Computed values

Ga2AlAs3(010) slab [No. 44], d_slab = 6.1 Å by HSE06@PBE => computed bandgap 0.97 eV
W2Se3S [No. 8], 2D sheet, 2-layer by HSE06@PBE => computed bandgap 1.80 eV
Rb2MnHgF6 [No. 225] by DFT-r2SCAN => computed bandgap 0.97 eV
Sc3Cd [No. 194] by DFT-PBE => computed bandgap 0.00 eV
MgTa2O6 (magnesium tantalate) [No. 136], (001) facet, d_slab = 9.2 Å by DFT-PBE => computed bandgap 2.61 eV; vs measured: bulk MgTa2O6 (P42/mnm): band gap 4.28 eV (absorption edge in optical transmission)
BP (boron phosphide) [No. 194], 2D sheet, 4-layer by DFT-HSE06 => computed bandgap 0.59 eV; vs measured: bulk BP (zinc blende, F-43m): band gap 2.0 eV
Ba3SrF8 [No. 221] by DFT-PBE => computed bandgap 6.62 eV
diamond cubic silicon(111) slab, H-capped slab of thickness 9.4 Å by HSEsol => computed bandgap 1.68 eV; vs measured: bulk Si (crystalline, Fd-3m): band gap 1.1 eV
MoWO6 [No. 99] by DFT-PBE => computed bandgap 0.18 eV
SrTiO3 (strontium titanate) [No. 38] by B3LYP => computed bandgap 3.78 eV; vs measured: SrTiO3 (perovskite, Pm-3m): band gap 3.27 eV
TiW2NbO8 [No. 47] by DFT-PBE => computed bandgap 0.00 eV
PbBi2Se4 [No. 166] by DFT-HSE06 => computed bandgap 0.79 eV; vs measured: band gap 0.32 eV